According to r2SCAN+D3(BJ), CuO2F6 in P-1 (at 1 GPa) has a magnetic moment of 0.11 Bohr magnetons per atom.
According to r2SCAN+rVV10, rhombohedral LaFeO3 in R-3c (-1% uniaxial strain along [0001]) has a magnetic moment of 0.96 Bohr magnetons per atom. In the lab, unstrained LaFeO3 (orthorhombic perovskite, Pnma) shows a saturation moment per atom of 0.0088 μB (single crystal, in a saturating field, weak ferromagnetic moment of canted antiferromagnet, bulk).
According to r2SCAN meta-GGA, In<sub>2</sub>MnZnF<sub>6</sub> in Fm-3m, no. 225 (+2% (110) biaxial strain) has a magnetic moment of 0.50 Bohr magnetons per atom.
At the AM05+SOC level, MgVO<sub>2</sub> in C2/m, no. 12 (uniaxial [100] strain of +2%) shows a magnetic moment of 0.00 Bohr magnetons per atom.
According to LAK, HfRuCoAl in F-43m, no. 216 (lattice parameters set to HfRuIrAl values) has a magnetic moment of 0.01 Bohr magnetons per atom.
According to AM05+SOC, L12 CrNi<sub>3</sub> (+2% strain along [001], no Poisson relaxation) has a magnetic moment of 0.54 Bohr magnetons per atom.
At the r2SCAN meta-GGA level, Ba<sub>2</sub>CrSbO<sub>6</sub> in C2/m, no. 12 (lattice parameters set to Sr<sub>2</sub>CrSbO<sub>6</sub> values) shows a magnetic moment of 0.30 Bohr magnetons per atom.
According to HSE06 hybrid DFT, Heusler MnCo<sub>2</sub>Sn (uniaxial [110] strain of +3%) has a magnetic moment of 1.90 Bohr magnetons per atom. In the lab, unstrained MnCo2Sn (Fm-3m) shows a saturation moment per atom of 1.235 μB (powder, 5 K, SQUID).